Calculated properties

formula	symmetry	system	theory	remark	result	lab value
Ti2SiGe	C2/m	(010) surface, 7.3 Å film	PW91	-	work function 4.02 eV	-
MgSiO3	C2/m	-	GGA-PBEsol	-	computed smallest direct gap 4.802 eV	MgSiO3 (enstatite, Pbca): band gap = 8.8 eV (300 K, normal-incidence specular reflectance)
GaInN2	P3m1	neutral missing nitrogen atom (next to 1 Ga and 3 In), 36-atom cell, from the pure elements	MACE-MPA-0+D3(BJ) (machine-learned potential)	-	defect formation energy 1.20 eV	-
MgCdO2	P4/mmm	-	GGA-PBEsol	-	shear modulus (Hill average) 69.55 GPa; Young's modulus (Hill average) 180.7 GPa; Poisson's ratio (Hill average) 0.299; longitudinal speed of sound in a polycrystal 6.338 km/s; transverse speed of sound in a polycrystal 3.392 km/s; elastic Debye temperature 498.5 K	-
niobium monosulfide	P-6m2	-	optB88-vdW	-	volume 16.0 Å³ per atom	volume = 15.55 Å³/atom (diffraction)
C54-titanium disilicide	-	antimony atom occupying a silicon lattice site, under +2.4% of biaxial strain in the (001) plane, 4.17% Sb	r²SCAN	-	density of states within about 0.4 eV of the Fermi level 0.324 states/eV per atom	-
monoclinic indium monoselenide	C2/m	two-dimensional crystal, 1 layer	PBE+D3(BJ)	-	electron affinity 3.70 eV	InSe (layered, R3m): electron affinity = 4.45 eV (few layers)
Mg3ZnSe2S2	Cm	-	GGA-PBE	-	volume 24.2 Å³ per atom	-
tungsten dioxide	P6_3/mmc	two-dimensional crystal, 1 layer	GGA-PBE	-	computed smallest direct gap 1.950 eV	-
Ge3N4	P31c	C substituting for N (site 3 of 4), 1 in 16	GGA-PBEsol	-	net spin moment of the cell 1 μB; largest spin moment on one atom 0.420 μB	-
(11-20)-oriented Si3CGe2 surface	P3m1	5.5 Å film	GGA-PBE	-	density of states within about 0.2 eV of the Fermi level 0.416 states/eV per atom	-
(11-20)-oriented MgZnO2 surface	R3m	8.2 Å film	PBEsol+D3	doubtful: it includes the strain energy of another functional's geometry	surface energy 1.59 J/m²	-
Ge4SeS3	-	two-dimensional crystal	HSE	-	electron affinity 2.93 eV	-
GeSi5N8	Pm	neutral missing nitrogen atom (site 1 of 8), 28-atom cell, from the pure elements	PET-OMat-S (machine-learned potential)	-	defect formation energy 4.61 eV	-
InGaO3	R3c	neutral missing gallium atom, 40-atom cell	r²SCAN	-	net spin moment of the cell 3 μB; largest spin moment on one atom 0.522 μB	-
zinc silicon nitride	R3m	-	GGA-PBE	-	bulk modulus 168 GPa	-